Formula	Space group	System	Functional	Remark	Result	measured
La4AuAg2Ga	R-3m	(11-20) surface, 7.9 Å film	r2SCAN+SOC	-	work function φ 3.10 eV	-
Ni₂SnSe₃	#164	(0001) facet, film thickness 10.1 Å	r2SCAN-L	-	calculated band gap 0.00 eV	-
In₃Mg₄	#71	(001) facet, film thickness 11.1 Å	DFT (r2SCAN)	-	calculated band gap 0.00 eV	-
AlCo₄Fe₃	#123	Mn_Co center, 1 out of 16	PET-OMat-S (machine-learned potential)	-	substitutional energy 0.61 eV	-
ScYO₂	#166	-	hybrid DFT (HSE06)	-	calculated electronic gap between occupied and empty levels 0.000 eV	-
BiGaZr₆	#200	Ge_Ga center, 1 out of 4	hybrid DFT (HSE06)	-	substitutional energy -0.26 eV	-
Bi₂Pd₄Ba	#136	Sb_Bi center, 1 out of 8	HSE12s	-	electronic DOS in a window of about ±0.4 eV centered on the Fermi energy 0.419 states/eV per atom	-
PdZrGe	#11	(010) facet, film thickness 5.9 Å	DFT (PBEsol)	-	surface formation energy 2.18 J/m²	-
cadmium gallate (CdGa₂O₄)	#111	V_Cd× center, 28 atoms per supercell, pure elements as reference	DFT (r2SCAN)	-	defect formation enthalpy ΔHf 5.83 eV	-
MnScCsBr₆	#149	(112̄0) facet, film thickness 6.8 Å	hybrid DFT (HSE06)	-	IP 7.55 eV	-
Pd₄Cr	#87	(001) facet, film thickness 7.7 Å	hybrid DFT (HSE06)	not the ground state	magnetic moment 0.73 Bohr magnetons per atom	-
Pd₂Pt₅Mg	#139	-	SevenNet-0 (machine-learned potential)	-	atomic volume 15.7 Å^3/atom	-
tolovkite (IrSbS)	-	-	hybrid DFT (HSE06)	-	atomic volume 18.3 Å^3/atom	IrSbS (Pca21): volume = 18.23 Å³/atom (diffraction)
Cd₂SSe	#25	-	DD-r2SCANH	-	calculated maximum bandgap in the neighbourhood of the Fermi energy 2.101 eV; calculated electronic gap between occupied and empty levels 2.101 eV	-
Pb₂SeTe	#141	(100) facet, film thickness 15.7 Å	DFT (PBEsol)	doubtful	surface formation energy 0.18 J/m²	-
Sr2AgAl	P21/m	-	vdW-DF3-opt2	-	electronic DOS in a window of about ±0.2 eV centered on the Fermi energy 0.734 states/eV per atom	-
MoNb₂Ta₃	#65	-	DFT (r2SCAN)	-	E_form -0.07 eV per atom	-
NiRhMg₂Sb₂	#72	(010) facet, film thickness 18.6 Å	HISS	-	electronic DOS in a window of about ±0.2 eV centered on the Fermi energy 0.322 states/eV per atom	-
Zr2Pt2SSe7	P3m1	Sb substituting for Se (site 3 of 7), 1 in 21	DFT (r2SCAN)	-	electronic DOS in a window of about ±0.4 eV centered on the Fermi energy 0.206 states/eV per atom	-
Bi₂Ca₂Sr₂S	#139	(100) facet, film thickness 7.8 Å	HSE12	-	calculated band gap 0.00 eV	-
Ni₂PtCo₃	-	(100) film, film thickness ~11 Å, plane indexed on the ordered lattice, Fe replacing the outermost Ni atoms	PBEsol+DMFT	-	largest lasting magnetic moment of any d shell in the paramagnetic regime 2.696 μB; max. d-shell μ_inst 2.880 μB	-
Zr₅Ge₂Sb	#69	Zrᵢ× center, 32 atoms per supercell, pure elements as reference	BEEF-vdW	doubtful: it includes the strain energy of another functional's geometry	defect formation enthalpy ΔHf 4.44 eV	-
PdKH	#63	-	hybrid DFT (HSE06)	-	lattice parameter a 5.458 Å; b-axis length 9.027 Å; c-axis lattice parameter 5.594 Å; crystallographic density Dx 3.531 g/cc; mean NN distance 2.078 Å; minimum atomic pair distance r_min 1.725 Å	-
Ni₂SrSi	#59	(100) facet, film thickness 4.0 Å	DFT (r2SCAN)	-	electronic DOS in a window of about ±0.2 eV centered on the Fermi energy 0.399 states/eV per atom	-